compound, space group, system, method, result, expt.
monoclinic GaAlO3, C2/m, "(100) surface, 11.8 Å thin film", HSE06@PBE, computed band gap E_g 5.1 eV, "GaAlO3 (alloy, R-3c): band gap = 6.45 eV (film, XPS energy-loss onset)"
tetragonal Ni3Pd2, I4/mmm, -, DFT (PBE), density of states N(E) averaged over approximately E_F ± 0.2 eV 1.569 states/eV per atom; spin polarisation near the Fermi level -70.04 %; largest atomic spin magnetic moment 0.729 Bohr magnetons, -
orthorhombic Sn2MgO5, Cmcm, "(001) surface, 15.3 Å thin film", PBE+D3(BJ), EA 5.3 eV, -
stannite Cu2HgGeS4, I-42m, "Al substituting for Hg, under +1.5% of biaxial strain in the (001) plane, 1 in 4", PET-OMat-S (machine-learned potential), substitution energy -1.3 eV, -